Simulation summary

DFT (PBEsol) predicts that tetragonal intermetallic CoPt$_{2}$Pd$_{2}$ (I4/mmm, tetragonal) (under 15 GPa pressure) has a lattice constant a of 2.660 Å, a lattice constant c of 18.70 Å, a density of 16.61 g/cm³, a mean distance to the nearest neighbour of 2.595 Å, a shortest distance from Co to its first shell of neighbours of 2.551 Å and a longest distance from Co to its first shell of neighbours of 2.660 Å. DFT (PBEsol) gives tetragonal intermetallic NdCuGa$_{3}$ (I4mm, tetragonal) a lattice constant a of 4.175 Å, a lattice constant c of 10.36 Å, a density of 7.669 g/cm³ and a mean distance to the nearest neighbour of 2.535 Å. In the lab, it shows a = 4.191, c = 10.409 Å (200 K, diffraction).